DFT results

Formula, Space group, Theory, Remark, Result, measured
Rh4NiLa2Sb3, "P-4m2, #115", r2SCAN, -, elastic constant C11 171 GPa; elastic constant C12 79.8 GPa; elastic constant C13 118 GPa; elastic constant C33 185 GPa; elastic constant C44 45.3 GPa; elastic constant C66 27.0 GPa, -
CsCoO2, Cmce, r²SCAN+U, elastically unstable, elastic constant C44 7.6 GPa; elastic constant C55 -4.3 GPa; elastic constant C66 7.2 GPa, -
GaCo2Ge2, "P-3m1, #164", r2SCAN, -, elastic constant C11 219 GPa; elastic constant C12 95.8 GPa; elastic constant C13 111 GPa; elastic constant C33 347 GPa; elastic constant C44 59.0 GPa; elastic constant C14 10.7 GPa, -
Ir5Mn, "Cmmm, #65", r2SCAN, -, elastic constant C44 228 GPa; elastic constant C55 239 GPa; elastic constant C66 228 GPa, -
Ba4CaMo3O12, Immm, r²SCAN+U, -, elastic constant C44 76.7 GPa; elastic constant C55 80.8 GPa; elastic constant C66 72.0 GPa, -
B2 CuY, -, r2SCAN, -, elastic constant C11 125 GPa; elastic constant C12 49.9 GPa; elastic constant C44 37.0 GPa, "C11 113.4 GPa (300 K, experiment quoted from Morris et al. 2004), C12 48.4 GPa (300 K, experiment quoted from Morris et al. 2004), C44 32.3 GPa (300 K, experiment quoted from Morris et al. 2004)"
ThAsSe, "P4/nmm, #129", r2SCAN, -, elastic constant C11 143 GPa; elastic constant C12 63.0 GPa; elastic constant C13 63.7 GPa; elastic constant C33 150 GPa; elastic constant C44 47.5 GPa; elastic constant C66 43.6 GPa, -
ZnF6, "P-1, #2", r²SCAN+rVV10, -, elastic constant C45 1.4 GPa; elastic constant C46 0.6 GPa; elastic constant C56 0.9 GPa, -